Simulation summary

[DFT (PBEsol)] (100)-oriented B19 IrW surface (space group Pmma), 8.9 Å thin film: density of states within about 0.2 eV of the Fermi energy = 0.800 states/eV per atom
[rev-vdW-DF2] rhombohedral CrCl3: m_e* = 2.68 m₀
[HSE06@PBE] anatase-type ZrO2 (space group I4_1/amd): calculated lowest direct band-gap energy E_dir = 6.212 eV [experiment: ZrO2 (monoclinic, P21/c): smallest direct gap = 5.3 eV (electron energy loss spectroscopy)]
[DFT (PBE)] zinc-blende AlAs (space group F-43m), neutral Al vacancy, 32-atom cell: average outward breathing displacement of the defect's nearest neighbours = -0.101 angstrom, largest displacement magnitude among host-lattice atoms = 0.101 angstrom
[DFT (PBEsol)] ordered MgSn0.5Si0.5O3 (space group R3), substitutional B on the Si site, 1 of 4 replaced (remark: doubtful: it includes the strain energy of another functional's geometry): substitutional energy = 4.4 eV
[SevenNet-l3i5 (machine-learned potential)] Hf3Zr2C5 (space group R-3m): formation energy per atom = -0.9 eV/atom
[r²SCAN+SOC] MoTiN2 (space group P6_3/mmc), substitutional In on the Mo site, 1 of 8 replaced (remark: doubtful: it includes the strain energy of another functional's geometry): substitutional energy = 3.7 eV
[DFT (r2SCAN)] (100)-oriented NiCoFe surface (space group I4mm), 6.1 Å thin film: net magnetic moment μ = 1.8 μ_B/atom
[rev-vdW-DF2] γ-GaSe: cell volume per atom = 25 Å^3/atom [experiment: GaSe (P63/mmc): volume = 24.13 Å³/atom (diffraction)]
[DFT (PBE)] antiperovskite SnSr3O: cell volume per atom = 28 Å^3/atom
[HSE06@PBE] (11-20)-oriented ordered In0.5Ga0.5P0.5As0.5 surface (space group P3m1), 8.3 Å thin film: electron affinity = 3.7 eV
[DFT (PBE)] (111)-oriented L12 Ni3Mn surface (space group Pm-3m), 4.1 Å thin film: net magnetic moment μ = 1.4 μ_B/atom